DFT results

tetragonal Si₅C (space group I-4m2), pressurized to 5 GPa by mBEEF => volume 15.7 Å³ per atom
TlInO2 (space group R-3m) by PBEsol+D3 => volume 15.3 Å³ per atom
CrSnO4 (space group Cmmm) by HSE06 => volume 10.6 Å³ per atom
orthorhombic iron monoaluminide (space group Imma), pressurized to 2 GPa by PBEsol => volume 12.0 Å³ per atom [observed: FeAl (Pm-3m) at ambient pressure: volume = 12.32 Å³/atom (diffraction)]
tetragonal LaAgTe (space group P4/nmm), +1.5% axial strain in the [100] direction by HSE06 => volume 29.9 Å³ per atom
orthorhombic In₄AlP₄As (space group Imm2), ε_biax = +3% in the (010) plane by PBEsol => volume 25.8 Å³ per atom
orthorhombic Hf₂TiN (space group Immm) by LDA => volume 15.5 Å³ per atom
quaternary Heusler MnCoNiSn (space group F-43m) by WC => volume 13.2 Å³ per atom
monoclinic Li₂YScSe₃S (space group Pm) by r2SCAN => volume 21.2 Å³ per atom
tetragonal Ti₄Ir (space group I4/m) by MACE-MPA-0 (machine-learned potential) => volume 16.1 Å³ per atom
triclinic Te₂O₃F₂ (space group P-1), ε_biax = +2% in the (001) plane by HSE06+D3(BJ) => volume 14.8 Å³ per atom
cubic Mg₄HfSnO₈ (space group F-43m) by r2SCAN => volume 11.3 Å³ per atom